Calculated properties

| Formula | Space group | Case | Theory | Result | measured |
|---|---|---|---|---|---|
| tetragonal Ta₅Si₃ | - | - | r2SCAN meta-GGA | mean atomic volume 16 A^3/atom | volume = 15.76 Å³/atom (diffraction) |
| C2SO4F4 | P21/c | - | DD-RSH-CAM | offset of the lowest direct gap above the band gap calculated with DD-RSH-CAM 0.02 eV | - |
| La1 S5 Se1 | P1, #1 | - | r2SCAN+rVV10 | density ρ 3.49 g/cm3; signed distance to the hull of all other phases (positive above) 208 meV atom⁻¹; crystal binding energy relative to isolated atoms 3.92 eV per atom | - |
| As1 Sc5 Te5 | C2/m, #12 | - | r2SCAN+rVV10 | ΔEf -1.4 eV per atom | - |
| Pt7 Re1 S8 Sn8 | P1, #1 | - | r2SCAN meta-GGA | magnetization M 0.0 Bohr magnetons per atom | - |
| AlGePo | R-3m | - | r2SCAN+rVV10 | calculated VBM–CBM gap 0.3 eV | - |
| Cd4 Se3 Te1 | Pmm2, #25 | - | HSE06 hybrid DFT | calculated smallest direct gap 1.24 eV; calculated band gap including spin-orbit coupling 1.10 eV | - |
| Ni3N | P6322 | - | r2SCAN meta-GGA | ΔEf 0.0 eV per atom | - |
| Al2 Li1 Rh1 | Fm3̄m, #225 | - | r2SCAN+rVV10 | shear modulus of elasticity 67 GPa; E-modulus 172 GPa | - |
| trechmannite (AgAsS₂) | - | (101̄1) surface plane | r2SCAN meta-GGA | surface energy γ 0.2 J/m^2 | - |
| (0001)-oriented Ir1 Tc1 surface | P6̄m2, #187 | - | r2SCAN meta-GGA | surface energy γ 2.8 J/m^2 | - |
| Nb1 Te4 Zr1 | C2/m, #12 | - | rev-vdW-DF2 | density ρ 6.90 g/cm3; signed distance to the hull of all other phases (positive above) 42 meV atom⁻¹; density of states at the Fermi energy 0.59 per eV per atom | - |
| Au1 In1 O2 | R3̄m, #166 | - | HSE06 hybrid DFT | calculated VBM–CBM gap 1.0 eV | - |
| Bi1 In2 La1 | P4/mmm, #123 | - | the RPA on formation and cohesion (on r2SCAN's orbitals) | ΔEf^RPA -0.58 eV per atom | - |
| (110)-oriented Ho3 N1 Tl1 surface | Pm3̄m, #221 | - | r2SCAN meta-GGA | surface energy γ 1.4 J/m^2 | - |
| ZnNb12Se16 | P-1 | - | r2SCAN+rVV10 | shear modulus of elasticity 50 GPa; E-modulus 125 GPa | - |